Calculated properties

crystal, symmetry, case, theory, remark, formation energy [eV atom⁻¹], measured
Ti2W2MoS10, -, sheet, r2SCAN meta-GGA, -, -1.05, -
Rb2TiCl4Br2, Imm2, -, DFT (PBE), doubtful: it includes the strain energy of another functional's geometry, -1.76, -
Sc4Ir7Co, C2/m, -, MACE-MPA-0 (machine-learned potential), -, -0.72, -
B2SbN, P-4m2, -, DFT (PBE), -, 0.66, -
Ga2BC2, I4/mmm, -, r2SCAN meta-GGA, -, 0.65, -
Sb4SeTe5, P1, -, PBE+D3(BJ), doubtful: it relaxed to a cell whose proportions differ from the given one's by over 8%, -0.14, -
In4AsP3, P-43m, -, DFT (PBE), -, -0.23, -
Al4Sb3As, Amm2, -, PET-OMAD-S (machine-learned potential), -, -0.17, -
Ni9Zn3B2C3, P-62m, -, DFT (PBE), -, 0.03, -
In2PBr, Ima2, -, PET-MAD-S 1.6 (machine-learned potential), -, -0.32, -
mercury chromium sulfide (HgCr2S4), Fd-3m, -, DFT (PBE), -, -0.60, -
Li2PbSn, P4/mmm, -, PBE+D3, -, -0.33, -
ScLuIn2O6, I-42m, -, DFT (PBE), doubtful: it includes the strain energy of another functional's geometry, -1.98, -
PbGe3Si2N8, C2, -, PET-MAD-S 1.6 (machine-learned potential), -, -0.22, -
lithium disilicate (Li2Si2O5), Ccc2, -, SevenNet-l3i5 (machine-learned potential), -, -2.63, "formation enthalpy = -2560 kJ/mol (powder, 298.15 K, hydrofluoric acid solution calorimetry)"
WPtS2Te2, Cm, -, r2SCAN meta-GGA, doubtful: it includes the strain energy of another functional's geometry, -0.31, -
NaAg2CrF6, P2_1/c, -, PBE+U, -, -2.35, -
LiInSe2, P-4m2, -, WC, -, -0.83, -
NiAs, Cmc21, -, vdW-DF2, doubtful, -0.04, "NiAs (hexagonal, P63/mmc): formation enthalpy = -72 kJ/mol (298 K)"
HCrSe2, Cmcm, -, DFT (PBEsol), -, -0.26, -
Ti6SeS5, P-6m2, -, PET-OMat-S (machine-learned potential), -, -1.39, -
WMo3Te8, P-6m2, -, PET-OMat-S (machine-learned potential), doubtful: it includes the strain energy of another functional's geometry, -0.22, -
LiPdGaCl6, P-31c, -, MACE-MPA-0 (machine-learned potential), -, -1.03, -
MoWS2Se2, P-6m2, -, SevenNet-0 (machine-learned potential), doubtful: it includes the strain energy of another functional's geometry, -0.77, -
IrNi3SiGe3, Pm, -, MACE-MPA-0 (machine-learned potential), -, -0.37, -
YHfFe4, F-43m, -, PET-OMat-S (machine-learned potential), -, -0.14, -
Fe2Mo, P6_3/mmc, -, LAK, doubtful: it includes the strain energy of another functional's geometry, 0.32, -
Ni4GeSi3, R3, -, DFT-LDA, -, -0.42, -
VWSe4, P-6m2, -, PBE+D3(BJ), -, -0.62, -
ZrHfSiO6, P2221, P2221 order with 0% unlike pairs, MACE-MPA-0 (machine-learned potential), -, -3.17, -
AsTaBr8, P2/m, -, DFT-LDA, doubtful: it includes the strain energy of another functional's geometry, -0.95, -
LiAl, P4/mmm, -, DFT (PBEsol), -, -0.10, LiAl (Fd-3m): formation enthalpy = -48.1 kJ/mol (298 K)